Computed values

crystal  space group  system  measured  functional  remark  result
Ruddlesden-Popper Ba2SnO4  I4/mmm  -  a = 4.14, c = 13.295 Å (K2MgF4 type); Ba2SnO4 (I4/mmm): density = 6.4 g/cm³ (nanostructure, experimental, nanocrystalline powder, hydrostatic in toluene)  DFT-PBEsol  -  lattice constant a 4.163 Å; lattice constant c 13.27 Å; density 6.603 g/cm³; mean distance to the nearest neighbour 2.234 Å; shortest distance between two atoms 2.073 Å
α-CdSO4  Pmn21  -  -  HSE06@PBE  -  computed band gap 5.2 eV
TiSiC2 (11-20)  No. 156  8.0 Å film  -  DFT-HSE06  -  electron affinity 3.1 eV
KNaTaNbO6  No. 216  -  -  DFT-PBE  doubtful  mean electron effective mass 0.41 electron masses
InGaN2  No. 115  -  -  DFT-PBEsol  -  volume 13 Å³ per atom
Zr2GeSiO8  No. 82  neutral O vacancy (V_O) (next to 1 Si), 24-atom cell  -  optB88-vdW  -  computed widest gap near the Fermi level 2.167 eV; computed gap between filled and empty levels 2.167 eV
RuRh2CoAl4 (110)  No. 99  6.2 Å film  -  PET-OMat-S (machine-learned potential)  -  surface energy 2.0 J/m²
B2 IrAl (110)  -  4.2 Å film  -  SevenNet-0 (machine-learned potential)  -  surface energy 1.7 J/m²
SnPtSSe3  No. 156  neutral Cu at an interstitial site (Cu_i), 24-atom cell  -  PBE+D3(BJ)  -  largest shift of a host atom 0.345 Å
IrPt4  I4/m  Ga substituting for Pt, 25% Ga  -  DFT-r2SCAN  -  density of states within about 0.4 eV of the Fermi level 0.901 states/eV per atom
MgO  -  Mg-site Sb (Sb_Mg), 1 in 16  undoped MgO (Fm-3m): band gap = 7.8 eV  DFT-HSE06  -  computed widest gap near the Fermi level 3.681 eV; computed gap between filled and empty levels 0.000 eV; net spin moment of the cell 1 μB; largest spin moment on one atom 0.253 μB
CdZn2S3  No. 156  S-site As (As_S) (next to 1 Cd and 3 Zn), 8.33% As  -  DFT (LDA)  doubtful: the moment doesn't fit the electron count, so bands are partly filled on this k-mesh  net spin moment of the cell 0.555 μB; largest spin moment on one atom 0.225 μB
AlGa2PAs2  P1  -  -  PBE+D3  doubtful: it includes the strain energy of another functional's geometry  energy of mixing from Ga3PAs2 and Al3PAs2 in the P3m1 structure 2.509 meV/atom
BPS4  No. 82  -  BPS4 (alloy, Ibam): band gap = 3.3 eV (UV-vis-NIR spectroscopy)  HSE06@PBE  -  computed widest gap near the Fermi level 3.505 eV; computed gap between filled and empty levels 3.505 eV
In2GaAlP4 (010)  No. 8  8.0 Å film  -  DFT-PBEsol  -  surface energy 0.7 J/m²
Zn2PI (11-20)  No. 156  8.1 Å film  -  DFT-PBEsol  -  ionization potential 5.4 eV
HfTiSi2  No. 11  Hf-site Sc (Sc_Hf), under -0.8% of biaxial strain in the (001) plane (on the ordered crystal's own axes), 12.5% Sc  -  DFT-PBEsol  -  lattice constant a 5.057 Å; lattice constant b 3.655 Å; lattice constant c 6.738 Å; mean distance from the doped site to its 7 nearest neighbours 2.682 Å; change in volume per atom 0.251 %
Cd2SeS  No. 115  -  -  LDA (VWN)  doubtful: it includes the strain energy of another functional's geometry  energy of mixing from CdSe and CdS in the F-43m structure 5.800 meV/atom
Th8Cd3Cu  No. 89  Cd-site Au (Au_Cd) (site 3 of 3), 1 in 6  -  DFT-r2SCAN  -  substitution energy -1.1 eV
Hf2SnS6  -  neutral S vacancy (V_S) (next to 1 Hf and 2 Sn) in a sheet, 27-atom cell, from the pure elements  -  PET-OMAD-S (machine-learned potential)  -  formation energy 1.6 eV
In4Se3S  Pm  sheet, 2 layers  -  PBE+D3(BJ)  -  computed band gap 1.1 eV
hawleyite (CdS)  -  (110) surface plane, 18.7 Å film  -  DFT-PBE  -  mean distance to the nearest neighbour 2.531 Å; distance between the film's outermost nuclei 17.04 Å; shortest distance between two atoms 2.477 Å
InScZnO4  No. 160  neutral O vacancy (V_O) (next to 3 In and 1 Zn), 28-atom cell, from the pure elements  -  PBE+rVV10L  doubtful: it includes the strain energy of another functional's geometry  formation energy 3.9 eV
YNi2P2  No. 139  -  -  DFT-PBE  -  density of states within about 0.2 eV of the Fermi level 0.299 states/eV per atom
Hf2TiN3  No. 164  neutral Hf vacancy (V_Hf), 24-atom cell, from the pure elements  -  PET-MAD-S 1.6 (machine-learned potential)  -  formation energy 2.1 eV
anatase (TiO2)  -  (110) surface plane, 6.7 Å film  TiO2 (anatase, I41/amd): electron affinity = 4.1 eV (conduction band minimum relative to vacuum)  DFT-PBEsol  -  electron affinity 4.3 eV
alpha-Sr2VO4  I4/mmm  (001) surface, 19.1 Å film  -  DFT-PBE  -  surface energy 0.6 J/m²
CdZnSe2  R3m  -  CdZnSe2 (alloy, F-43m): band gap = 2.1 eV (experimental value quoted from Adachi's 2009 compilation)  HSE06@PBE  -  computed smallest direct gap 1.438 eV
Cs2ClBr  No. 123  Br-site S (S_Br), under +1.2% of biaxial strain in the (001) plane, 25% S  -  PBE+D4  -  net spin moment of the cell 1 μB; largest spin moment on one atom 0.489 μB
Na2CuF4 (010)  No. 14  4.6 Å film  -  PBE+D4  -  electron affinity 2.9 eV
Sn3Si2CGe4 (100)  No. 44  6.0 Å film  -  PBE+D3(BJ)  doubtful: it includes the strain energy of another functional's geometry  surface energy 0.9 J/m²
Ge2SiN4 (010)  No. 11  7.6 Å film  -  DFT (LDA)  -  electron affinity 5.3 eV